zinc telluride (ZnTe), (110) face, 10.9 Å film | HSE06@PBE | valence band maximum below the vacuum level: 5.69 eV; vs measured: ionisation energy 5.76 eV ((110) face)
orthorhombic zinc tin nitride (ZnSnN2) (Pca2_1, no. 29), (100) face, 14.8 Å film | PBE+D3(BJ) | valence band maximum below the vacuum level: 5.08 eV
monoclinic CSi2N4 (010) surface (P2_1/m, no. 11), 4.1 Å film | DFT-PBE | valence band maximum below the vacuum level: 5.52 eV
tetragonal In5PAs4 (100) surface (I-4m2, no. 119), 4.3 Å film | DFT-PBE | valence band maximum below the vacuum level: 5.12 eV
aluminum nitride (AlN), (10-10) face, 8.1 Å film | PBEsol+D3(BJ) | valence band maximum below the vacuum level: 5.71 eV; vs measured: AlN (P63mc): ionisation energy 9.5 eV (air-exposed epitaxial film, unchanged after sputter and anneal, synchrotron ARUPS)
rhombohedral Al4P2AsSb (11-20) surface (R3m, no. 160), 6.1 Å film | DFT-PBE | valence band maximum below the vacuum level: 5.12 eV
rhombohedral AlGaSbAs (11-20) surface (R3m, no. 160), 6.3 Å film | DFT (LDA) | valence band maximum below the vacuum level: 5.06 eV
W3MoTe8, two-dimensional crystal | hybrid DFT (HSE06) (remark: doubtful: the step to a band edge, which was taken from another method's bands, may not hold here) | valence band maximum below the vacuum level: 5.05 eV